Simulation summary

Calculations on Hf3Pt2NiAl3 in P-62m with LDA yield a volume of 16.0 Å³ per atom.
Calculations on C8H18As2O4 in C2/m, no. 12 (1 GPa) with r²SCAN+D3(BJ) yield a volume of 9.6 Å³ per atom.
With PBEsol, we obtain for ordered Ge0.5Sn0.5S0.5Te0.5 in P4/mmm, no. 123 (6 GPa) a volume of 23.2 Å³ per atom.
Calculations on AgAl4Pt2Ru in R-3m, no. 166 with r2SCAN yield a volume of 14.3 Å³ per atom.
Calculations on Ta2V2CrRh in Cm with r²SCAN+rVV10 yield a volume of 14.5 Å³ per atom.
Calculations on Li4CuBr5 in R3m with r2SCAN yield a volume of 24.2 Å³ per atom.
Calculations on Co6NiPd in Pm (Pm order with 56% unlike pairs) with r2SCAN yield a volume of 11.3 Å³ per atom.
With r²SCAN+D3(BJ)-ATM, we obtain for KNbO3 in Pm-3m (+1% uniaxial strain along [001]) a volume of 12.8 Å³ per atom. Experiment gives unstrained KNbO3 (P4mm) a volume of 12.98 Å³/atom (diffraction).
Calculations on Co6NiTi in P4/mmm, no. 123 (P4/mmm site ordering, fraction of unlike pairs = 33%) with EAM (force field) yield a volume of 11.8 Å³ per atom.
Calculations on Hf3Nb3Pt2 in Pmm2, no. 25 (ε_[010] = -1.5%, uniaxial) with PBEsol yield a volume of 17.7 Å³ per atom.
Calculations on Al2Pd in Fm-3m, no. 225 (4 GPa) with PET-MAD-S 1.6 (machine-learned potential) yield a volume of 16.7 Å³ per atom.
Calculations on Al6NiTi in C2, no. 5 (ε_[100] = -0.8%, uniaxial) with HSEsol yield a volume of 14.5 Å³ per atom.